Calculated properties

ScAl3N4 (R3m) ((11-20) biaxial strain, ε = -1.5%) was studied in r2SCAN, where its harmonic average of the effective mass of holes over crystal directions equals 1.062 m₀, its E_strain equals 6.656 meV per atom and its direction-averaged in-plane stress σip (positive for tension) equals -6.083 GPa. La6Cu2ZnAg3 (I4mm) was studied in HSE06, where its heat of formation equals -0.24 eV per atom. Co2Al5 (P63/mmc) (+1.6% biaxial strain in the (11-20) plane, other dimensions held) was studied in SevenNet-0 (machine-learned potential), where its E_strain equals 4.859 meV per atom and its direction-averaged in-plane stress σip (positive for tension) equals 3.427 GPa. ScIn2Te4 (Imma) was studied in SevenNet-l3i5 (machine-learned potential), where its bulk modulus equals 29 GPa. Within rVV10, C10H7N3 (P-1) (+2.4% biaxial (010) strain at constant perpendicular cell length) (remark: doubtful: the cell isn't fully relaxed) is found to have an electron band mass of 5.44 m₀. Within PBEsol, Mg2CdZnS4 (Cm) (ordered R3m structure) (remark: doubtful: it relaxed to a cell whose proportions differ from the given one's by over 8%) is found to have an average volume per atom of 22.2 Å³ per atom. gamma-MoNi3 ((010) biaxial strain, ε = +2.4%) was studied in PBEsol, where its average volume per atom equals 11.8 Å³ per atom. When unstrained MoNi3 (Pmmn) is measured, the volume is 11.90 Å³/atom (diffraction). Within PBEsol+SOC, CaFeCoC2 (I-4m2) is found to have a D(E) averaged from about 0.2 eV below to about 0.2 eV above EF of 0.420 states/eV per atom.